Simulation summary

[PBEsol] hexagonal-diamond Ge in P63/mmc, (0001) surface, 16.5 Å film, hydrogen-capped: theoretical band gap E_g = 0.00 eV
[HSE06] SnAlSrH in P3m1, No. 156, (11-20)-oriented surface, 6.7 Å thin film: theoretical band gap E_g = 0.44 eV
[HSE06@PBE] Ga6PN5 in P31m: theoretical band gap E_g = 2.45 eV
[PBE] cubic diamond (carbon), (110)-oriented surface, 12.6 Å slab, dangling bonds saturated with H: theoretical band gap E_g = 2.05 eV [experiment: bulk C (diamond, Fd-3m): band gap 5.3 eV (300 K)]
[PBEsol] Ti3MoCN in Imm2, (010) surface, 8.4 Å film: theoretical band gap E_g = 0.00 eV
[r2SCAN] SnSi3Ge4 in Fmm2, No. 42: theoretical band gap E_g = 0.28 eV
[PBE+D3(BJ)] LaNdTe6 in Amm2, No. 38: theoretical band gap E_g = 0.00 eV
[AM05] α-iron, (111)-oriented surface, 10.5 Å thin film: theoretical band gap E_g = 0.00 eV [experiment: bulk Fe (Im-3m): band gap 0 eV (a metal, no gap)]
[r2SCAN] ilmenite-type cobalt(II) titanate, (0001)-oriented surface, 14.0 Å thin film: theoretical band gap E_g = 1.07 eV [experiment: bulk CoTiO3 (R-3): band gap 2.2 eV]
[r2SCAN+D3(BJ)] MgCd2Zn2Te5 in R3m: theoretical band gap E_g = 1.30 eV
[HSE06] boron arsenide in P6_3/mmc, No. 194, 2D form, layer count 1: theoretical band gap E_g = 1.18 eV [experiment: bulk BAs (zincblende, F-43m): band gap 1.83 eV (single crystal, UV-Vis transmission)]
[PBEsol] NiPtCo in I4mm, No. 107: theoretical band gap E_g = 0.00 eV
[HSE06@PBE] Si3GeSn2 in Imm2, No. 44, (100)-oriented surface, 8.2 Å slab, dangling bonds saturated with H: theoretical band gap E_g = 1.51 eV
[r2SCAN+D3(BJ)] rhombohedral bismuth telluride in R-3m, No. 166, 2D form, 2L: theoretical band gap E_g = 0.88 eV [experiment: Bi2Te3 (rhombohedral tetradymite, R-3m): band gap 0.14 eV (film, 10 layers, 300 K, ARPES)]
[rev-vdW-DF2] Mn2SeTe in P4mm, No. 99, 2D form, layer count 1: theoretical band gap E_g = 0.00 eV [experiment: Mn2SeTe (alloy, P63mc): band gap 2.7 eV (film, UV-visible optical transmission)]
[LDA] TaC, (11-20) film, about 11 Å thick: theoretical band gap E_g = 0.00 eV